First-principles data

CuO (P42/mmc) by PBE => a 2.958 angstrom, cell length c 5.178 angstrom, ρ 5.829 g/cm^3, average nearest-neighbour interatomic distance 1.966 angstrom, shortest Cu–neighbor distance in the first coordination shell 1.966 angstrom, longest Cu bond length in the first coordination shell 1.966 angstrom [lab value: CuO (C2/c): density = 6.5 g/cm³ (298 K)]
Li2SrGeS4 (I-42m) by LDA => directionally averaged hole effective mass (harmonic mean) 0.722 m_0
TaGe (F-43m) by PBE (remark: without LO-TO splitting) => highest-frequency Γ mode without LO–TO splitting 234 cm^-1
SnSi7 (Amm2) by r2SCAN => calculated band gap E_g 0.4 eV
L10 FeNi (P4/mmm), +2% biaxial strain in the (001) plane, other dimensions held by rSCAN => near-Fermi-level density of states (DOS, window half-width ≈ 0.2 eV) 0.663 states/eV per atom, ⟨v_F⟩ 4.917 10⁵ m/s, degree of spin polarisation around E_F -58.90 %, largest atomic spin magnetic moment 2.957 μB, E(ε) − E(0) 11.32 meV/atom, average in-plane stress (σ_xx + σ_yy)/2 (tensile > 0) 7.882 GPa [lab value: unstrained Fe0.5Ni0.5 (alloy, Fm-3m): ordered moment = 2.54 μB (single crystal, for Fe, 300 K, disordered, neutron scattering)]
vacancy-ordered double perovskite Cs2TeCl6, +2% biaxial strain in the (001) plane, other dimensions held by r2SCAN => calculated band gap E_g 2.9 eV [lab value: unstrained Cs2TeCl6 (Fm-3m): optical gap = 2.51 eV (powder, optical absorption edge)]
HfVO4 (P21/c) by PBEsol => minimum distance from V to any other atom 1.906 angstrom
Ti5C2N3 (C2/m), +0.5% biaxial strain in the (001) plane by GFN1-xTB (tight binding) => mean atomic volume 10 Å³/atom
elpasolite (K2NaAlF6), -1.5% biaxial strain in the (111) plane by PET-MAD-S 1.6 (machine-learned potential) => E(ε) − E(0) 1.952 meV/atom, average in-plane stress (σ_xx + σ_yy)/2 (tensile > 0) -1.593 GPa
TaNbN2 (Imm2) by RPBE => mean atomic volume 11 Å³/atom
MgCdHg2Te4 (Pmm2), -0.75% uniaxial strain along [001] by r2SCAN => E(ε) − E(0) 0.146 meV/atom, longitudinal stress in uniaxial tension (+) or compression (−) -0.163 GPa
Zr2TiSiO8 (Cmmm), -2% uniaxial strain along [100] by rigid-ion Morse (force field) => E(ε) − E(0) 4.371 meV/atom, longitudinal stress in uniaxial tension (+) or compression (−) -6.417 GPa